r²SCAN+rVV10 predicts that rhombohedral Th5CdGe4 (#160) has a volume of 28.9 Å³ per atom.
r²SCAN+U predicts that orthorhombic NiGeO3 (#33) has a volume of 10.4 Å³ per atom.
r²SCAN+rVV10 predicts that Sc2WTe5 (P1) has a volume of 28.6 Å³ per atom.
r²SCAN predicts that A-type Y2O3 (#164) has a volume of 13.5 Å³ per atom. When Y2O3 (Ia-3) is measured, the volume is 14.87 Å³/atom (diffraction).
HSE06+D3 gives monoclinic PtGa2SiS6 (#14) a volume of 19.7 Å³ per atom.
r²SCAN+U predicts that triclinic Cu2Co3O4 (#1) has a volume of 12.4 Å³ per atom.
r²SCAN predicts that hexagonal Re5Os4B (#187) (spin polarization neglected) has a volume of 13.6 Å³ per atom.
HSE06+D3 gives monoclinic BiPtTiO6 (#5) a volume of 11.3 Å³ per atom.
r²SCAN+rVV10 gives cubic MgAgGa3Bi4 (#215) a volume of 30.6 Å³ per atom.
r²SCAN+U gives cubic Th2Mo2O7 (#227) a volume of 13.7 Å³ per atom.
optB86b-vdW gives orthorhombic TlAuSe (#51) a volume of 27.7 Å³ per atom.
r²SCAN+rVV10 gives triclinic MoAu5P4 (#2) (spin polarization neglected) a volume of 17.9 Å³ per atom.
r²SCAN predicts that tetragonal LaRh2 (#141) has a volume of 22.1 Å³ per atom. As measured, LaRh2 (Fd-3m) has a volume of 18.63 Å³/atom (diffraction).
r²SCAN predicts that orthorhombic Ni2Au (#71) has a volume of 12.9 Å³ per atom.
r²SCAN predicts that SrNi4Si (Pnma) has a volume of 14.8 Å³ per atom.
r²SCAN+rVV10 predicts that orthorhombic IrSe2 (#58) has a volume of 19.4 Å³ per atom. As measured, IrSe2 (Pnma) has a volume of 19.35 Å³/atom (diffraction).
r²SCAN gives monoclinic Y4B3 (#12) a volume of 20.3 Å³ per atom.
GGA-PBEsol gives monoclinic Sr3Fe4O9 (#6) a volume of 13.8 Å³ per atom.
r²SCAN predicts that Fe2Rh3Si (P2/m) has a volume of 12.9 Å³ per atom.
r²SCAN predicts that orthorhombic Ga2MoO5 (#58) has a volume of 12.7 Å³ per atom.
GGA-PBEsol predicts that orthorhombic NbVCo (#74) has a volume of 13.4 Å³ per atom.
r²SCAN+rVV10 predicts that CaPb2 (R-3m) has a volume of 33.2 Å³ per atom.
r²SCAN+U+rVV10 gives orthorhombic V(AsO4)F (#62) a volume of 12.6 Å³ per atom.
r²SCAN+U gives Mg2WO5 (P-1) (no spin) a volume of 10.7 Å³ per atom.